* BaPd2S4 [No. 11], Br_S center, 2e Wyckoff site, (x, y, z) = (0.8, 0.25, 0.51): HSE06 charge-state transition level (+/0) referenced to the VBM 0.70 eV, charge-state transition level (+/0) under the CBM 1.08 eV, charge-state transition level (0/-) referenced to the VBM 1.30 eV, charge-state transition level (0/-) under the CBM 0.49 eV
* C10H18Cu2N4O10(010) [No. 2], terminated by a half-occupied layer of H over O, 2 H, a half-occupied layer of H and NO: r2SCAN+rVV10 cleavage energy 34.5 meV Å⁻², mean tensile surface stress (τ_11 + τ_22)/2 0.0 N/m
* BaMg2Bi2(0001) [No. 164], terminated by Mg over Bi, from the bulk band edges: HSE06 electron affinity 2.92 eV
* Cu3Mo2O9(121) [No. 2], terminated by a half-occupied layer of O over Cu: r2SCAN depth of empty surface states below the conduction band minimum 0.22 eV, mean tensile surface stress (τ_11 + τ_22)/2 -0.4 N/m
* KNaLaNbO5 [No. 129], V_K center, at the defect's most favorable μ limit: r2SCAN with HSE06 band edges (remark: further charges may be stable) defect formation energy of the 0 charge state for E_F at the valence band edge 1.37 eV, defect formation energy of the -1 charge state for E_F at the valence band edge 2.62 eV
* bixbyite indium sesquioxide(111) [No. 206], terminated by 3 O over 3 O and 3 O, from the bulk band edges: r2SCAN electron affinity 5.23 eV; vs observed: electron affinity = 4.18 eV ((111) face, 300 K, photoemission)
* SrCa5O6 [No. 12], Li_Sr center, at the defect's most favorable μ limit: r2SCAN with HSE06 band edges formation energy ΔE_f with the Fermi level at the center of the bandgap -0.19 eV
* ordered Cd0.25Zn0.75Te [No. 215], Li_Cd center: r2SCAN+rVV10 with HSE06 band edges charge-state transition level (0/-) referenced to the VBM 0.08 eV, charge-state transition level (0/-) under the CBM 1.96 eV
* Nb3WIr4 [No. 47], paired Nb-on-W and W-on-Nb antisites, charge: 0: r2SCAN energy required to interchange two atoms on nearby lattice sites -0.05 eV
* MgB7 (magnesium heptaboride) [No. 74], (011) slab, terminated by 2 B over MgB2, from the bulk band edges: r2SCAN E_vac − E_VBM 5.44 eV
* Ho5Sb3(0001) [No. 193], terminated by a half-occupied layer of Ho over Ho3Sb3: r2SCAN+rVV10 γ_surf 1.19 J/m²
* SrW0.35Mo0.65O4 [I41/a], random alloy: r2SCAN energy of mixing 0.1 meV/atom, interaction parameter Ω 0.002 eV per shared site, ρ_calc 5.26 g/cm³, V/V_Vegard − 1 0.0 %
* La3Cu3Bi4 [No. 220], vanadium dopant on a Cu site: r2SCAN+rVV10 with HSE06 band edges (remark: further charges may be stable) no. of unpaired e⁻ (charge 0) 4, no. of unpaired e⁻ (charge -1) 5
* TaNiP8(10-11) [No. 163], terminated by 2 P over P and, on the other side, terminated by 3 P over P: r2SCAN mean surface energy γ 1.24 J/m², mean surface stress (f_xx + f_yy)/2 (tension positive) 1.3 N/m
* Ca2V2O7 (calcium pyrovanadate) [No. 12], vanadium-on-Ca antisite: r2SCAN with HSE06 band edges charge-state transition level (2+/+) referenced to the VBM 2.31 eV, charge-state transition level (2+/+) under the CBM 2.47 eV, charge-state transition level (+/0) referenced to the VBM 3.41 eV, charge-state transition level (+/0) under the CBM 1.36 eV
* Ta12NbO33(20-1) [No. 5], terminated by O over Ta (out of TaO), O, O, Ta and O: r2SCAN vacuum work function 3.06 eV
* CaZr(AsO4)2(100) [No. 119], terminated by O over O and CaZrAs2O4, from the bulk band edges: HSE06 E_vac − E_VBM 9.05 eV
* LiSbF4 (lithium tetrafluoroantimonate(III)) [No. 198], (210) slab, terminated by F (out of SbF2) over Sb, F, SbF (out of SbF2) and Li: r2SCAN displacement of surface fluorine atoms away from the middle of the slab -0.09 angstrom
* stannite CuZn2InSe4, Cr_Zn center: r2SCAN with HSE06 band edges emission linewidth at 300 K for electron capture by the +1 charge state 0.22 eV
* rhombohedral BaTiO3 [R3m], Cu on Ba's site: DD-RSH-CAM charge-state transition level (+/0) referenced to the VBM 0.96 eV, charge-state transition level (+/0) under the CBM 4.26 eV, charge-state transition level (0/-) referenced to the VBM 3.87 eV, charge-state transition level (0/-) under the CBM 1.35 eV
* InAl3As4 [P-43m], (210) surface, ending in half a plane of InAl over As, from the bulk band edges: HSE06 E_vac − E_VBM 5.67 eV
* CaZnSbF(100) [No. 129], terminated by CaZnSbF over CaZnSbF, from the bulk band edges: r2SCAN E_vac − E_VBM 3.60 eV
* Mn7Pd9 [No. 139], isolated Si impurity: r2SCAN (remark: it replaces Mn; with a chemical potential of -0.88 eV for the replaced atom) heat of solution with respect to the pure elemental solute -1.39 eV
* Cd2BeO3 [No. 36], O_i center: r2SCAN with HSE06 band edges no. of unpaired e⁻ (charge +1) 1, no. of unpaired e⁻ (charge 0) 0.00
* MgSe (magnesium selenide) [No. 166]: r2SCAN+rVV10 electron affinity of the monolayer 2.74 eV, layer thickness between outermost atomic planes 3.21 angstrom, layer strain upon isolation from the bulk 0.0 %, interlayer spacing in the crystal 7.19 angstrom, shortest interlayer contact distance d_min 3.98 angstrom
* rock-salt BaO [Fm-3m], (110) surface, ending in BaO over BaO, from the bulk band edges: r2SCAN E_vac − E_VBM 3.21 eV; vs observed: BaO (Fm-3m): ionisation energy = 5 eV (photoemission threshold)
* Cu2CdSnSe3S(110) [No. 8], terminated by a half-occupied layer of Cd over Se: r2SCAN mean surface energy γ 0.50 J/m², mean surface stress (f_xx + f_yy)/2 (tension positive) -0.1 N/m
* Ga4TiO8 [No. 12], Al_Ti center: r2SCAN with HSE06 band edges (remark: further charges may be stable) emission linewidth at 300 K for electron capture by the 0 charge state 0.68 eV
* LaTaON2 (lanthanum tantalum oxynitride) [No. 69], (010) slab, terminated by O over Ta2N2, from the bulk band edges: HSE06 E_vac − E_VBM 5.65 eV
* baddeleyite-type hafnium dioxide, Mg_Hf-F_O: PBE0 (remark: the host may rearrange around F_O–Mg_Hf(+1)) charge-state transition level (+/-) referenced to the VBM 1.45 eV
* beta-Ga2O3 [C2/m], Ca on Ga's site next to interstitial H: r2SCAN charge-state transition level (+/0) referenced to the VBM -0.08 eV
* SnO2 (tin(IV) oxide) [No. 136], Cl–vacancy pair moving on the O sublattice, rutile, singly positive: HSE06 (remark: The lowest form has the vacancy as far from the guest as the definition allows, so they may repel, and be kept together only by the definition) migration energy barrier along the [0 0 1] direction 3.65 eV, max. E_TS over solute jumps 2.30 eV